DFT results

Calculations on α-YC2 with LDA (remark: without LO-TO splitting) yield a highest Γ-point phonon frequency of 1687 cm⁻¹.

Calculations on rhombohedral Li2CdSnBr6 (#146) ((10-10)-plane biaxial strain: -0.75%) with MACE-MPA-0 (machine-learned potential) (remark: without LO-TO splitting) yield a highest Γ-point phonon frequency of 222 cm⁻¹.

Calculations on rhombohedral ordered In0.5Al0.5P0.75Sb0.25 (#160) ((11-20) in-plane biaxial strain of +2%, no out-of-plane cell relaxation) with HSE06 (remark: without LO-TO splitting) yield a highest Γ-point phonon frequency of 421 cm⁻¹.

Calculations on TeSe2 (C2) (-2% uniaxial strain along [010]) with r²SCAN+D3(BJ) (remark: without LO-TO splitting) yield a highest Γ-point phonon frequency of 200 cm⁻¹.

Calculations on B2S3 (Cmc21) with r²SCAN+D3(BJ) (remark: without LO-TO splitting) yield a highest Γ-point phonon frequency of 726 cm⁻¹.

Calculations on BeCu2SiS4 (I-42m) with r²SCAN (remark: without LO-TO splitting) yield a highest Γ-point phonon frequency of 569 cm⁻¹.

With GGA-PBEsol, we obtain for cubic LaAl (#221) (lattice parameters set to YAl values) (remark: without LO-TO splitting) a highest Γ-point phonon frequency of 253 cm⁻¹.

With PET-OMat-S (machine-learned potential), we obtain for monoclinic AlGaTe3 (#9) (remark: without LO-TO splitting) a highest Γ-point phonon frequency of 323 cm⁻¹.

Calculations on monoclinic BiSbV2O8 (#3) ((100)-plane biaxial strain: +4.5%) with GGA-PBEsol (remark: without LO-TO splitting) yield a highest Γ-point phonon frequency of 884 cm⁻¹.

Calculations on stannite Cu2MnSnS4 ((110) in-plane biaxial strain of +1.5%, no out-of-plane cell relaxation) with GGA-PBEsol (remark: without LO-TO splitting) yield a highest Γ-point phonon frequency of 316 cm⁻¹.

With BLYP, we obtain for NaCl-type InTe (remark: without LO-TO splitting) a highest Γ-point phonon frequency of 53 cm⁻¹.

With r²SCAN, we obtain for orthorhombic ordered In0.25Ga0.5Al0.25Sb (#38) ((100)-plane biaxial strain: -3%) (remark: without LO-TO splitting) a highest Γ-point phonon frequency of 328 cm⁻¹.

Calculations on hexagonal TiZnGa (#187) with HSE06 (remark: without LO-TO splitting) yield a highest Γ-point phonon frequency of 263 cm⁻¹.

With Stillinger-Weber (force field), we obtain for trigonal ordered Hg0.25Zn0.75S0.25Se0.75 (#156) (remark: without LO-TO splitting) a highest Γ-point phonon frequency of 431 cm⁻¹.

With GGA-PBEsol, we obtain for monoclinic Zn3AsCl2I (#6) (remark: without LO-TO splitting) a highest Γ-point phonon frequency of 290 cm⁻¹.

Calculations on monoclinic Ga3GeCN3 (#6) (at 4.5 GPa) with r²SCAN+D3(BJ)-ATM (remark: without LO-TO splitting) yield a highest Γ-point phonon frequency of 780 cm⁻¹.

Calculations on tetragonal ordered GaP0.25As0.5Sb0.25 (#82) (-3% [110] uniaxial strain, lateral dimensions fixed) with HSE06 (remark: without LO-TO splitting) yield a highest Γ-point phonon frequency of 360 cm⁻¹.

Calculations on tetragonal ordered Zn0.2Mg0.8Se0.4Te0.6 (#119) with r²SCAN (remark: without LO-TO splitting) yield a highest Γ-point phonon frequency of 311 cm⁻¹.

With SevenNet-l3i5 (machine-learned potential), we obtain for tetragonal SrCdIn2Ge (#107) (remark: doubtful: it relaxed to a cell whose proportions differ from the given one's by over 8%; without LO-TO splitting) a highest Γ-point phonon frequency of 157 cm⁻¹.

With GGA-PBEsol, we obtain for cubic ZnO2 (#205) (remark: without LO-TO splitting) a highest Γ-point phonon frequency of 869 cm⁻¹.

Calculations on monoclinic Pd3PtSn4 (#6) with PET-MAD-S 1.6 (machine-learned potential) (remark: without LO-TO splitting) yield a highest Γ-point phonon frequency of 182 cm⁻¹.

Calculations on rhombohedral Sn2Pb3Se2Te3 (#160) (-2.4% [1-100] uniaxial strain, lateral dimensions fixed) with r²SCAN (remark: without LO-TO splitting) yield a highest Γ-point phonon frequency of 146 cm⁻¹.

Calculations on monoclinic Cl (#14) (at 3 GPa) with HSE06+D3 (remark: without LO-TO splitting) yield a highest Γ-point phonon frequency of 544 cm⁻¹. As measured, Cl (Cmce) at ambient pressure has a highest zone-centre phonon of 539 cm⁻¹ (Raman spectroscopy).

Calculations on fluorite CeO2 with optPBE-vdW (remark: without LO-TO splitting) yield a highest Γ-point phonon frequency of 419 cm⁻¹. In experiments on it, the highest zone-centre phonon is 465 cm⁻¹ (fluorite).